compound & space group & system & lab value & functional & remark & result \\
\hline
SnGe3S2Se2 & Imm2 & at 2 GPa & - & DFT-PBE & - & volume per atom 22.3 Å3/atom \\
TaMo2GeSi5 & Cm & - & - & DFT-PBEsol & - & volume per atom 13.9 Å3/atom \\
L12 La3In & No. 221 & biaxially strained by +1% in the (110) plane & - & DFT-PBE & - & mean density of states in a window of roughly ±0.2 eV centred on E_F 1.479 states/eV per atom; E_strain 1.469 meV per atom; average of the two in-plane principal stresses (tension taken as positive) 0.678 GPa \\
ScPb2NbO6 & Pmm2 & -3% biaxial strain in the (010) plane & - & DFT-PBEsol & - & longest center-to-vertex distance in the O coordination polyhedron 2.170 Å; relative change in the (010) interplanar spacing 2.142 % \\
Ba2BiTaS6 & R-3 & - & - & DFT-PBE & - & volume per atom 26.7 Å3/atom \\
AlTaO4 & No. 115 & under 4.5 GPa & - & DFT-PBE & doubtful & conduction-band effective mass 0.82 m_e \\
ordered BaSe0.5S0.5 & No. 123 & +3.6% biaxial strain in (001), no Poisson relaxation & - & MACE-MPA-0+D3(BJ) (machine-learned potential) & - & lowest q = 0 optical phonon frequency ν_opt (minus sign if imaginary) 53.87 cm-1 \\
Zr2NbO6 & No. 164 & - & - & SevenNet-0 (machine-learned potential) & - & Hill-averaged shear modulus G_H 84.22 GPa; isotropic Young's modulus in the Voigt–Reuss–Hill (VRH) scheme 223.2 GPa; C11 319.2 GPa; C12 142.6 GPa; C13 175.5 GPa; C33 292.4 GPa \\
ordered Zn2Ge0.5Si0.5O4 & No. 82 & - & - & DFT-PBEsol & - & B_0 130 GPa \\
LaScO3 & No. 156 & under 1.5 GPa & LaScO3 (Pnma) at ambient pressure: band gap 6.0 eV (onset of optical conductivity) & DFT-PBEsol & - & calculated lowest direct bandgap 3.810 eV \\
ordered InSe0.25S0.75 & No. 6 & - & - & DFT-PBEsol & - & B_0 33 GPa \\
ZnTiMoO6 & No. 8 & - & - & MACE-MPA-0 (machine-learned potential) & - & Hill-averaged shear modulus G_H 32.91 GPa; isotropic Young's modulus in the Voigt–Reuss–Hill (VRH) scheme 87.63 GPa; ν (Hill average) 0.331; aggregate compressional wave velocity V_P 5.353 km/s; transverse wave speed c_T in a polycrystalline solid 2.689 km/s; Θ_D (elastic) 388.2 K \\
SiGe9 & R3m & - & - & GFN1-xTB (tight binding) & - & Hill-averaged shear modulus G_H 34.10 GPa; isotropic Young's modulus in the Voigt–Reuss–Hill (VRH) scheme 87.98 GPa; C11 118.9 GPa; C12 48.09 GPa; C13 42.66 GPa; C33 124.0 GPa \\
NaLiNb2O6 & R3 & +1.5% shear strain between [0001] and [11-20] & - & PET-OMat-S (machine-learned potential) & - & E_strain 0.169 meV per atom; τ 0.298 GPa \\
GeSSe & P3m1 & - & - & PBE+D3(BJ) & - & enthalpy of formation -0.23 eV/atom \\
ScVAs2I2 & No. 8 & - & - & PBE+D3(BJ) & - & mean density of states in a window of roughly ±0.2 eV centred on E_F 0.316 states/eV per atom; spin polarization near E_F 54.42 %; maximum local spin moment 1.527 μ_B \\
MgCu2 & No. 139 & +3% uniaxial strain parallel to [100] & unstrained MgCu2 (Fd-3m): volume 14.42 Å³/atom (diffraction) & PBE+D3(BJ) & - & volume per atom 13.5 Å3/atom \\
Cu3AsP2Cl2 & Fmm2 & at 4.5 GPa & - & DFT-PBE & - & volume per atom 19.1 Å3/atom \\
Y2HgSe4 & No. 156 & under 1.5 GPa & - & DFT-PBEsol & - & unit cell dimension a 4.616 Å; c 12.08 Å; calculated density 5.171 g/cm^3; mean NN distance 2.620 Å; average first-shell bond length around the Hg site 2.514 Å \\
HgZnOS & No. 156 & - & - & DFT-PBEsol & - & volume per atom 17.8 Å3/atom \\
Ge2CO2 & I-4m2 & - & - & PBE0 & - & calculated energy band gap 3.55 eV \\
Pd2Si & No. 139 & - & - & PET-OMat-S (machine-learned potential) & doubtful; without LO-TO splitting & top zone-centre optical mode 307 cm-1 \\
SrMnF4 & No. 140 & - & - & DFT-PBE & doubtful: the cell is unstable against strain in DFT & C11 89.21 GPa; C12 32.44 GPa; C13 38.59 GPa; C33 118.8 GPa; C44 -19.80 GPa \\
LaSn2 & No. 65 & - & - & DFT-PBEsol & - & unit cell dimension a 4.541 Å; b lattice parameter 15.60 Å; c 4.706 Å; calculated density 7.500 g/cm^3; mean NN distance 3.206 Å \\